Computed values

| compound | symmetry | system | method | remark | result | experimental value |
|---|---|---|---|---|---|---|
| Rb4MgBr6 | R-3c | - | r2SCAN+rVV10 | - | magnetic moment 0.00 μB/atom | - |
| Li3B13N14 (7 0 -1) surface | Pm | - | r2SCAN+rVV10 | - | surface energy σ 0.25 J m-2 | - |
| Hf9Al4C6 | C2/m | - | DFT (r2SCAN) | - | magnetic moment 0.00 μB/atom | - |
| Cu2BeSiTe4 (1 1 0) surface | Pc | - | r2SCAN+rVV10 | - | surface energy σ 0.44 J m-2 | - |
| GaAl3O6 | Pna21 | - | G0W0@r2SCAN | - | calculated E_g (G0W0) 7.21 eV | GaAl3O6 (alloy, R-3c): band gap 7.88 eV (film, XPS energy-loss onset) |
| CaNdAlO4 | Cmmm | - | HSE06 with spin-orbit coupling where it matters, at 300 K | without spin-orbit coupling | electron density-of-states effective mass (HSE06) 0.50 m_0 | - |
| LiSr2Co8Al6Si2 | P4/mmm | - | DFT (r2SCAN) | - | atomic volume 15.4 Å^3/atom | - |
| double perovskite Ba2ScNbO6 | Fm-3m | F in an interstitial position | the study of a defect (r2SCAN, against HSE06's band edges) | - | ΔH_f of the defect at E_F = E_VBM + E_g/2 in its most favorable growth limit 2.72 eV; F_i formation energy (E_F at midgap, elemental F reference) -0.59 eV | - |
| GdAlTiO5 | Pbam | - | r2SCAN+U | - | ρ 5.80 g cm⁻³; E_compound − E_competing phases 10 meV atom⁻¹ | - |
| olivine lithium iron(II) phosphate | - | - | a search for hops corrected in HSE06 (with a learned potential, which alone relaxed some or all structures) | - | E_m(V_Li) along the lowest-barrier path (HSE06) 0.32 eV | - |
| MgZnMo3O8 | P63mc | - | DFT (r2SCAN) | - | magnetic moment 0.00 μB/atom | - |
| AcHf2N3 | P-3m1 | - | DFT (r2SCAN) | - | enthalpy of formation -1.69 eV atom⁻¹ | - |
| PdTiCl6 | I212121 | - | DFT (r2SCAN) | - | magnetic moment 0.00 μB/atom | - |
| BGSe (BaGa4Se7) | Pc | - | r2SCAN+rVV10, without spin-orbit coupling, at 300 K | - | conduction-band density of states effective mass 0.24 m_0; m*_DOS,h 1.40 m_0 | - |
| MgRuSi | P4/nmm | - | DFT (LDA) | - | modulus of rigidity (G) 55 GPa; E-modulus 144 GPa | - |
| C15 NbCo2 | Fd-3m | - | DFT (r2SCAN) | - | ρ 8.99 g cm⁻³; E_compound − E_competing phases 17 meV atom⁻¹; crystal binding energy relative to isolated atoms 5.34 eV atom⁻¹; D(E_F) 0.68 per eV per atom | - |